DFT results

formula  symmetry  case  method  remark  result  lab value
Ga1 N1 Ti2  No. 194  ε_[0001] = +2.25%, uniaxial  r2SCAN  -  mean transverse normal strain -0.532 %  -
C15 TaCo2  No. 227  -  OFR2  -  volume per atom 12 Å³/atom  volume = 12.59 Å³/atom (diffraction)
La1 Te2 Tl1  No. 166  -  WC  -  directionally averaged hole effective mass (harmonic mean) 0.291 m₀  -
K1 Lu1 S2  No. 194  -  CHGNet 0.3.0 (machine-learned potential)  -  polycrystalline shear modulus in the Voigt-Reuss-Hill approximation 16.12 GPa; isotropic Young's modulus in the Voigt–Reuss–Hill (VRH) scheme 42.59 GPa; C11 61.99 GPa; C12 30.29 GPa; C13 28.86 GPa; C33 56.74 GPa  -
Ca1 Cs2 S4 Zn2  No. 12  -  LDA  -  volume per atom 24 Å³/atom  -
Al1 Ba1 F1 Te2  No. 123  -  r2SCAN+rVV10  -  density of states within about 0.2 eV of the Fermi energy 0.212 states/eV per atom  -
Sr2ZnF6  I4/mmm  -  HSE06  -  strong-absorption onset (α = 10 μm⁻¹) 8.265 eV; reflectance R at λ = 589 nm 3.537 %; refractive index at a wavelength of 589 nm 1.463; extinction coefficient at 589 nm 0.000; refractive index at a wavelength of 193 nm 1.553; extinction coefficient at 193 nm 0.000  -
Ba3 Ca1 Ge2 O9  No. 164  -  r2SCAN  -  density 6.009 g/cc; average distance from each atom to its closest neighbor 2.112 Å; unit cell dimension a 5.759 Å; lattice constant c 7.132 Å; ⟨d⟩ from the Ge site to its 6 NNs 1.934 Å  -
ordered YAs0.5Sb0.5  No. 156  pressure: 1.5 GPa  MACE-MPA-0 (machine-learned potential)  -  volume per atom 27 Å³/atom  -
Ir3 O8 Ta1  No. 148  -  r2SCAN  -  bulk modulus K 316 GPa  -
rock-salt CaO  Fm-3m  -2.4% biaxial strain in the (110) plane  HSE12  -  volume per atom 13 Å³/atom  unstrained CaO (Fm-3m): volume = 13.92 Å³/atom (300 K, diffraction)
Mg1 O6 Zn5  No. 21  +0.8% (010) biaxial strain  PET-OMAD-S (machine-learned potential)  -  volume per atom 12 Å³/atom  -
C7H5Br2NO2  P-1  at 2 GPa  rVV10  doubtful  electron effective mass 5.06 m₀  -
Fe1 Mn1 W1 Zn1  No. 216  -  PBEsol  -  Debye temperature (elastic) 440.0 K  -
Ce1 Ni3 Pd1 Pt1  No. 74  -  SevenNet-0 (machine-learned potential)  without LO-TO splitting  ω_max(Γ) 300 1/cm  -
Cd1 I6 Pb2  No. 162  -  GLLB-SC  doubtful  electron effective mass 0.61 m₀  -